Computed values

Task: estimate the PBEsol result for Fe13Co2Ni (P4/mmm).
Answer: near-Fermi-level density of states (DOS, window half-width ≈ 0.4 eV) 0.890 states/eV per atom, spin polarization near EF 0.56 % and maximum site-projected spin moment 2.523 μB

Experimentally, Pb2CoTeO6 (monoclinic ordered double perovskite, P21/c) has an ordered moment of 2.43 μB (for Co, 5 K, neutron powder diffraction).
Q: What does MVS give for monoclinic Pb2CoTeO6 (C2/m)?
A: The maximum site-projected spin moment is 2.747 μB.